Crystal; Symmetry; Case; Theory; Remark; Result; experimental value
trigonal SnSSe; No. 156; +1.2% [1-100] uniaxial strain; PET-MAD-S 1.6+D3(BJ) (machine-learned potential); -; "energy relative to the unstrained cell 1.126 meV/atom; uniaxial stress, positive in tension 1.196 GPa"; -
calcium hydride iodide; -; isolated sheet, in the unit cell of CaHBr; r2SCAN+D3(BJ)-ATM+SOC; -; mean electron effective mass 0.46 electron masses; -
cubic niobium germanide NbGe; No. 225; -; PET-MAD-S 1.6 (machine-learned potential); -; volume 18.0 Å³ per atom; -
AuIn2; Fm-3m; -; r2SCAN+D4; -; elastic constant C44 27.12 GPa; -
orthorhombic Y-Sc-Co-Ni compound YScCoNi; No. 26; -; DFT-PBE; -; volume 18.3 Å³ per atom; -
orthorhombic ordered W0.5Mo0.5N; No. 44; +1.6% biaxial strain parallel to (010); PET-OMAD-S (machine-learned potential); -; volume 10.1 Å³ per atom; -
Cd3ZnSe4; P3m1; -; DFT-PBEsol; -; mean electron effective mass 0.05 electron masses; -
MgAg2GeTe4; I-4; -2.4% biaxial strain in the (001) plane, other dimensions held; DFT-PBEsol; -; calculated smallest direct gap 0.373 eV; -
rhombohedral Ga5N4As; No. 160; -; GFN1-xTB (tight binding); -; volume 15.0 Å³ per atom; -
rock-salt scandium nitride; -; -; DFT-PBEsol; without LO-TO splitting; highest zone-center phonon frequency 305 cm⁻¹; ScN (Fm-3m): highest zone-centre phonon = 340.7 cm⁻¹ (film, spectroscopic ellipsometry)
orthorhombic As2SiO5; No. 36; -; DFT-PBE; -; mean electron effective mass 0.64 electron masses; -
rhombohedral tin zirconium oxide SnZrO3; No. 160; -; DFT-PBEsol; -; formation energy -2.53 eV per atom; -